HSE06 predicts that double perovskite Ca₃WO₆ (+2.4% biaxial strain in the (100) plane) has a calculated smallest direct gap of 4.938 eV, an energy relative to the unstrained cell of 11.02 meV/atom and a mean in-plane stress, positive in tension of 5.554 GPa.
HSE06 gives AlBN₂ (space group #6) (at 10 GPa) a calculated smallest direct gap of 4.439 eV.
As measured, unstrained Mg2Si (Fm-3m) has a smallest direct gap of 2.17 eV (roughly, at 77 K, by reflectivity). LDA gives cubic Mg₂Si (+1% biaxial strain in the (001) plane) (remark: doubtful: the gap is so narrow that the bands may be crossed or inverted) a calculated smallest direct gap of 1.833 eV.
rSCAN predicts that Li₅NBr₂ (space group #71) (+1.12% shear strain between [010] and [100]) has a calculated smallest direct gap of 2.819 eV.
HSE06 gives Ba3P2 (space group P-3m1) (remark: doubtful) a calculated smallest direct gap of 0.847 eV.
PBEsol gives K₂NaLiZn₂O₄ (space group #8) a calculated smallest direct gap of 1.650 eV.
HSE06 predicts that ScAl5N6 (space group P-4m2) (+0.8% biaxial strain in the (110) plane) has a calculated smallest direct gap of 3.933 eV.
B3PW91 predicts that BaSeBr (space group #71) (-4.5% uniaxial strain along [010]) has a calculated smallest direct gap of 3.120 eV.
HSEsol+SOC gives MgCd₄Te₅ (space group #160) (+1.5% uniaxial strain along [1-100]) a calculated smallest direct gap of 1.274 eV.
HSE06+D3(BJ) predicts that HfZrPtS₆ (space group #156) has a calculated smallest direct gap of 2.047 eV.
sX-LDA gives K2HOCl (space group P21/m) (-1% uniaxial strain along [001]) a calculated smallest direct gap of 5.072 eV.
HISS gives triclinic CaGe₂O₅ a calculated smallest direct gap of 5.990 eV.
HSE06 predicts that In₃P₂Sb (space group #115) has a calculated smallest direct gap of 0.518 eV.
HSE03 gives RbMg₄As₃ (space group #123) (on the lattice of RbMg4Sb3) a calculated smallest direct gap of 1.464 eV.
PBEsol gives Cd₅ZnSeS₃Te₂ (space group #8) a calculated smallest direct gap of 0.406 eV.
vdW-DF-cx gives MgHgTe2 (space group P-4m2) a calculated smallest direct gap of 0.584 eV.